| Crystal | Space group | Case | Method | Remark | Result | measured |
|---|---|---|---|---|---|---|
| TiAl3-type Ga$_3$Nb | - | +1.6% uniaxial deformation along [001] | HSE06 | - | volume 15.9 Å³ per atom | unstrained Ga3Nb (I4/mmm): volume = 15.69 Å³/atom (diffraction) |
| Co$_3$IrPt$_8$ | C2/m | - | PBEsol | - | density 19.07 g/cm³; mean distance to the nearest neighbour 2.661 Å; lattice constant a 8.956 Å; lattice constant b 8.185 Å; lattice constant c 4.660 Å; β of the conventional cell 100.3 ° | - |
| Nb2Au3 | Immm | - | HSE06 | - | lowest optical phonon at the zone centre (negative if imaginary) 63.43 cm⁻¹ | - |
| HfN$_2$Y | R$\bar{3}$m | - | r²SCAN | - | volume 12.9 Å³ per atom | - |
| Al$_3$LaNi$_2$ | P6/mmm | - | PET-OMAD-S (machine-learned potential) | without LO-TO splitting | highest zone-center phonon 419 cm⁻¹ | - |
| CoNiO$_2$ | R$\bar{3}$m | +1.2% (0001) biaxial strain | HSE06 | - | density of states within about 0.2 eV of the Fermi level 0.086 states/eV per atom; energy relative to the unstrained cell 3.177 meV/atom; mean in-plane stress, positive in tension 4.448 GPa | - |
| AuF$_4$Sc | P4/mmm | - | WC | - | computed band gap 0.76 eV | - |
| Br$_6$CsGeSc | P312 | - | MS2 | - | volume 39.4 Å³ per atom | - |
| Hf$_2$S$_2$Se$_2$Te$_2$Zr | C2/m | - | rVV10 | - | density of states within about 0.4 eV of the Fermi level 0.207 states/eV per atom; shear modulus (Hill average) 19.68 GPa; Young's modulus (Hill average) 48.54 GPa; highest zone-centre vibration of the computed cell 302.8 cm⁻¹; energy of mixing from Hf3S2Se2Te2 and Zr3S2Se2Te2 in the C2/m structure -6.809 meV/atom; Poisson's ratio (Hill average) 0.233 | - |
| Al$_3$As$_2$P | I$\bar{4}$m2 | +1.6% (110) biaxial strain | rSCAN | - | computed smallest direct gap 2.140 eV | - |
| omega-phase titanium | - | - | HSE06 | - | computed band gap 0.00 eV | Ti (P63/mmc): band gap = 0 eV (a metal, no gap) |
| Al5P4As | Imm2 | - | vdW-DF3-opt2 | doubtful | electron effective mass 0.32 electron masses | - |
| Ag$_2$Br$_3$INa$_2$ | C2 | - | PET-OMat-S (machine-learned potential) | - | bulk modulus 18 GPa | - |
| GeNiSn$_2$Sr | I4mm | - | HSE06 | - | volume 22.5 Å³ per atom | - |
| Zr3WSi2 | Fmm2 | - | PBEsol | - | lowest optical phonon at the zone centre (negative if imaginary) 113.7 cm⁻¹; electron-phonon coupling constant λ 0.401; electrons' mean free path at 300 K 4.610 nm | - |
| AsGaInN | Pmn2$_1$ | -3% (001) biaxial strain | r²SCAN | - | longest distance from Ga to its first shell of neighbours 1.928 Å; strain normal to the (001) plane 3.279 % | - |